Q: What does HSEsol give for AlN in P63/mmc, hexagonal (-0.75% uniaxial strain along [11-20])?
A: The theoretical minimum direct energy gap is 6.602 eV.
As measured, AlN (F-43m) has a smallest direct gap of 5.93 eV (film, spectroscopic ellipsometry).

Task: estimate the PBE+D3 result for Cs2SnCdI6 in P4/m (remark: doubtful: it includes the strain energy of another functional's geometry).
Answer: ΔH_f -1.41 eV per atom

Q: What does HSE give for Cd4TeSe3 in P-43m?
A: The theoretical VBM–CBM gap is 1.45 eV.

Q: What does GGA-PBEsol give for Ga3Sb5Sc2 in Imm2, orthorhombic?
A: The average volume per atom is 31.2 Å^3/atom.